According to r2SCAN meta-GGA, Ca3AgZn (Pmc2_1, No. 26) has an E_form of -0.24 eV atom⁻¹. At the r²SCAN+rVV10 level, Ce3SbTe2 (P-3m1, No. 164) shows an E_form of -1.59 eV atom⁻¹. At the r2SCAN meta-GGA level, Ca4Al2Si2O11 (Cc, No. 9) shows an E_form of -3.29 eV atom⁻¹. According to r2SCAN meta-GGA, BaOs4Sb12 (Im-3) has an E_form of -0.23 eV atom⁻¹. According to r²SCAN+U, Ca4FeAl5Si6O24(OH)2 (Pm, No. 6) has an E_form of -3.11 eV atom⁻¹. At the r2SCAN meta-GGA level, NaAcS2 (I41/amd) shows an E_form of -2.11 eV atom⁻¹. At the HSE06 hybrid DFT level, BeGaON (Pca2_1, No. 29) shows an E_form of -1.54 eV atom⁻¹. According to r2SCAN meta-GGA, cubic perovskite ScRh3B has an E_form of -0.80 eV atom⁻¹. According to r²SCAN+U, Cr5O12 (Pbcn) has an E_form of -1.82 eV atom⁻¹. Experiment gives Cr5O12 (Pbcn) a formation enthalpy of -2888.9 kJ/mol, or -1.7613 eV/atom (298 K). According to HSE06 hybrid DFT, thulium orthoniobate (TmNbO4) (C2/c, No. 15) has an E_form of -3.32 eV atom⁻¹. According to r²SCAN+rVV10, MgHg3Se4 (P-43m, No. 215) has an E_form of -0.52 eV atom⁻¹. At the r²SCAN+rVV10 level, TiTaMo (C2/m, No. 12) shows an E_form of -0.12 eV atom⁻¹. According to r²SCAN+rVV10, CdSb2O6 (P-31m, No. 162) has an E_form of -1.60 eV atom⁻¹. According to HSE06 hybrid DFT, Cu2Al2SeS3 (C2, No. 5) has an E_form of -0.94 eV atom⁻¹. At the r²SCAN+rVV10 level, YIrGe (Pnma, No. 62) shows an E_form of -1.02 eV atom⁻¹. According to PBE0, B2 caesium chloride has an E_form of -2.08 eV atom⁻¹. Experimentally, it has a formation enthalpy of -447.3 kJ/mol (298 K, thermochemical tables). At the r2SCAN meta-GGA level, La2ScAl3 (R-3m) shows an E_form of -0.47 eV atom⁻¹. According to r2SCAN meta-GGA, AgZn2GaS4 (I-4) has an E_form of -0.79 eV atom⁻¹. According to r2SCAN meta-GGA, Fe2MnGa (P4/mmm, No. 123) has an E_form of -0.11 eV atom⁻¹. According to HSE06 hybrid DFT, sulvanite-type copper tantalum sulfide (P-43m, No. 215) has an E_form of -0.76 eV atom⁻¹. At the r²SCAN+rVV10 level, BaSn2O3 (Cmcm) shows an E_form of -1.97 eV atom⁻¹. According to r²SCAN+rVV10, InAsTe3 (R3m, No. 160) has an E_form of -0.17 eV atom⁻¹. According to r2SCAN meta-GGA, Ga3AlN4 (Pm, No. 6) has an E_form of -0.88 eV atom⁻¹. According to HSE06 hybrid DFT, Sr4AsI5 (C2/m, No. 12) has an E_form of -1.79 eV atom⁻¹.